First-principles data

SnMo3S8 (space group No. 44) by GFN1-xTB (tight binding) (remark: doubtful: it relaxed to a cell whose proportions differ from the given one's by over 8%) => density of states N(E) averaged over approximately E_F ± 0.4 eV 0.181 states/eV per atom
Ti3Si (space group No. 86) by r2SCAN => density of states N(E) averaged over approximately E_F ± 0.4 eV 1.048 states/eV per atom
Be2Cr (space group No. 194), -1.6% equibiaxial strain in (10-10) by RPBE (remark: doubtful) => density of states N(E) averaged over approximately E_F ± 0.4 eV 0.372 states/eV per atom
Ti3Ta3Al2C4 (space group No. 156), (10-10) plane strained biaxially by +1%, remaining dimensions unchanged by PBEsol => density of states N(E) averaged over approximately E_F ± 0.4 eV 0.314 states/eV per atom, total energy per atom referenced to zero strain 4.003 meV/atom, average in-plane normal stress (+ tensile, − compressive) 4.704 GPa
ReCrO4 (space group No. 71), under uniaxial strain of +2.25% in the [001] direction by PBE => density of states N(E) averaged over approximately E_F ± 0.4 eV 0.343 states/eV per atom, largest atomic spin magnetic moment 2.482 μ_B, total energy per atom referenced to zero strain 5.268 meV/atom, longitudinal stress in uniaxial tension (+) or compression (−) 7.521 GPa; vs experimental value: unstrained ReCrO4 (C2/m): ordered moment = 1.91 μB (for Cr, 2 K, neutron powder diffraction)
RbYCr2O6 (space group No. 123), FM state by r2SCAN => density of states N(E) averaged over approximately E_F ± 0.4 eV 0.438 states/eV per atom, spin polarization P close to the Fermi level 99.18 %, largest atomic spin magnetic moment 2.175 μ_B
SnSi5C4Ge2 (space group No. 156), +3% equibiaxial strain in (10-10) by PBE => density of states N(E) averaged over approximately E_F ± 0.4 eV 0.210 states/eV per atom, average in-plane normal stress (+ tensile, − compressive) 7.129 GPa
V2AgO4 (space group No. 141), FM state by PBE => density of states N(E) averaged over approximately E_F ± 0.4 eV 0.749 states/eV per atom, spin polarization P close to the Fermi level 97.04 %, largest atomic spin magnetic moment 1.515 μ_B